DFT results

Th<sub>2</sub>ZrN<sub>3</sub> (P-3m1, no. 164)
functional: r2SCAN
compression modulus: 201 GPa

AlP (P-3m1, no. 164)
functional: GW (G0W0@r2SCAN)
calculated E<sub>g</sub>: 1.81 eV
measured: AlP (F-43m): band gap = 2.45 eV (300 K, indirect absorption edge)

Nd<sub>3</sub>As<sub>3</sub>Se<sub>2</sub> (C2/m, no. 12)
functional: r2SCAN+rVV10
formation energy: -1.65 eV atom⁻¹

Mg<sub>3</sub>V<sub>3</sub>O<sub>8</sub> (R-3m, no. 166)
functional: r2SCAN, with faces that a learned potential relaxed and DFT didn't
formation energy of a 5 nm nanoparticle from MLIP-relaxed slabs (no DFT relaxation): -2.696 eV atom⁻¹

Ir<sub>2</sub>Ga<sub>2</sub>Si (Pbcn, no. 60)
functional: r2SCAN
cell volume per atom: 15.0 Å³/atom

Ti<sub>4</sub>Pt<sub>2</sub>C<sub>3</sub> (R-3m, no. 166)
functional: r2SCAN
formation energy: -0.91 eV atom⁻¹

Sc<sub>3</sub>SiSb (I4/mmm, no. 139)
functional: r2SCAN
remark: the magnetic order is undecided
max. atomic moment: 0.11 μ_B
volume magnetization μ<sub>0M</sub>: 0.02 T
modulus of the electron spin polarization P(E<sub>F</sub>): 30 %
magnetic energy difference ΔE = E<sub>other</sub> − E<sub>FM</sub> (lowest-energy other order): 1 meV per magnetic atom

Fe21Ge4BAs3 (P-3m1)
functional: r2SCAN
ρ<sub>calc</sub>: 7.87 g cm⁻³
energy relative to competing phases: 88 meV/atom
cohesive energy E<sub>c</sub>: 4.43 eV atom⁻¹
DOS(E<sub>F</sub>): 0.51 per eV per atom

GaAl<sub>6</sub>Sb<sub>7</sub> (P6<sub>3</sub>, no. 173)
functional: HSE06
calculated minimum direct band gap: 1.50 eV
calculated band gap with SOC: 1.26 eV

NaMn<sub>2</sub>FeO<sub>6</sub> (Pnma, no. 62)
functional: PBE0
magnetic moment: 0.10 μB/atom

Sc<sub>5</sub>Nb<sub>6</sub>N<sub>12</sub> (R-3m, no. 166)
functional: r2SCAN
ρ<sub>calc</sub>: 6.38 g cm⁻³
energy relative to competing phases: 54 meV/atom
cohesive energy E<sub>c</sub>: 6.75 eV atom⁻¹
DOS(E<sub>F</sub>): 0.18 per eV per atom

TlSc<sub>3</sub>S<sub>5</sub> (C2/m, no. 12)
functional: r2SCAN+rVV10
magnetic moment: 0.00 μB/atom